First-principles data

## bismuth (Bi), two-dimensional structure
DFT (PBEsol) results
lowest zone-centre optic mode frequency (negative when imaginary): 116.2 cm^-1

## BiSbSeTe₂, two-dimensional structure
DFT (PBE) results
hole effective mass (harmonic mean over directions): 0.311 m_0
average two-dimensional elastic modulus E_2D: 59.05 N/m

## L12 trinickel aluminide
DFT (PBEsol) results
D(E) averaged from about 0.2 eV below to about 0.2 eV above E_F: 0.904 states/eV per atom
mean Fermi velocity ⟨v_F⟩: 2.379 10⁵ m/s
near-E_F spin polarization: -39.00 %
G_H: 94.01 GPa
aggregate Young's modulus Y (VRH): 244.2 GPa
C11: 268.2 GPa
observed: shear modulus = 77.3 GPa (L1_2), Young's modulus = 200 GPa (L1_2, 298 K), C11 = 224.3 GPa (cubic L12, single crystal)

## GeNiSi (space group F4̄3m, no. 216)
DFT (PBEsol) results
V/N: 14.2 Å³/atom

## BaBPF10 (space group P-62m), +0.5% biaxial strain in the (0001) plane
PET-OMAD-S (machine-learned potential) results
strain-induced change in total energy: 0.076 meV per atom
average of the two in-plane principal stresses (tension taken as positive): 0.157 GPa

## hafnium (Hf) (space group Fm3̄m, no. 225)
r2SCAN meta-GGA results
D(E) averaged from about 0.2 eV below to about 0.2 eV above E_F: 1.361 states/eV per atom
mean Fermi velocity ⟨v_F⟩: 4.502 10⁵ m/s

## cubic barium chloride (space group Fm3̄m, no. 225), under uniaxial strain of -0.75% in the [001] direction
GW (G0W0 from PBE) results
calculated electronic band gap: 7.66 eV

## Hf2ZrSiO8 (space group Pmm2)
DFT (PBE) results
formation energy: -2.98 eV atom⁻¹

## β-silicon nitride, (0001) biaxial strain, ε_∥ = +1%, ε_⊥ = 0
TPSS results
calculated electronic band gap: 4.53 eV
observed: unstrained Si3N4 (amorphous): band gap = 5.0 eV (298 K)

## NbZrO₄ (space group P4̄m2, no. 115)
MACE-MPA-0 (machine-learned potential) results
remark: without LO-TO splitting
highest Γ-point phonon frequency: 566 cm^-1

## VSeO4 (space group P21/c), spins alternating (010) planes
r2SCAN meta-GGA results
remark: doubtful
nearest-neighbor distance averaged over all atoms: 1.680 Å

## AlGaInP₃ (space group P3m1, no. 156), (0001) in-plane biaxial strain of +1%
DFT (PBEsol) results
strain-induced change in total energy: 2.163 meV per atom
average of the two in-plane principal stresses (tension taken as positive): 1.616 GPa

## BiSnSbS₄ (space group R3m, no. 160)
r²SCAN+SOC results
remark: doubtful: it includes the strain energy of another functional's geometry
formation energy: -0.14 eV atom⁻¹

## potassium yttrium tetrafluoride (KYF₄) (space group R3̄m, no. 166)
DFT (PBE) results
V/N: 16.6 Å³/atom
observed: KYF4 (P32): volume = 16.39 Å³/atom (293 K, diffraction)

## CuGaW2O8 (space group P2), -3% uniaxial strain along [100]
DFT (PBE) results
longest O bond length in the first coordination shell: 2.229 Å
strain averaged over the two transverse directions: 0.909 %

## 15R-zinc sulfide (space group R3m, no. 160), under +6.75% shear between [112̄0] and [11̄00]
DFT (PBEsol) results
nearest-neighbor distance averaged over all atoms: 2.310 Å
minimum distance from Zn to its nearest neighbors: 2.310 Å
longest Zn bond length in the first coordination shell: 2.336 Å

## ZnMg₃Te₄ (space group P4̄3m, no. 215), (111) biaxial strain, ε_∥ = +2%, ε_⊥ = 0
PET-OMat-S+D3(BJ) (machine-learned potential) results
strain-induced change in total energy: 7.129 meV per atom
average of the two in-plane principal stresses (tension taken as positive): 1.697 GPa

## RuSi₂ (space group Fm3̄m, no. 225), constrained to the NiSi₂ lattice
DFT-LDA results
D(E) averaged from about 0.2 eV below to about 0.2 eV above E_F: 0.601 states/eV per atom
mean Fermi velocity ⟨v_F⟩: 6.511 10⁵ m/s

## PdCs₂F₆ (space group Fm3̄m, no. 225), under uniaxial strain of +1% in the [111] direction
DFT (PBE) results
calculated electronic band gap: 2.29 eV

## monoclinic aluminum niobate, under +5.4% shear between [001] and [010]
DFT (PBEsol) results
nearest-neighbor distance averaged over all atoms: 1.860 Å
minimum distance from Al to its nearest neighbors: 1.856 Å
longest Al bond length in the first coordination shell: 1.978 Å

## Zr₂Hf₅N₇ (space group C2/m, no. 12), under 3 GPa pressure
vdW-DF-cx results
D(E) averaged from about 0.4 eV below to about 0.4 eV above E_F: 0.293 states/eV per atom

## HgFePb₂O₄ (space group P4/mmm, no. 123)
DFT (PBEsol) results
V/N: 16.7 Å³/atom

## PbSi₄C₃Ge₂ (space group R3m, no. 160), under 8 GPa pressure
PBE+SOC results
D(E) averaged from about 0.2 eV below to about 0.2 eV above E_F: 0.122 states/eV per atom

## GeSi₂N₄ (space group Cc, no. 9), (001) in-plane biaxial strain of +1%
GFN1-xTB (tight binding) results
electron band mass: 0.67 m_0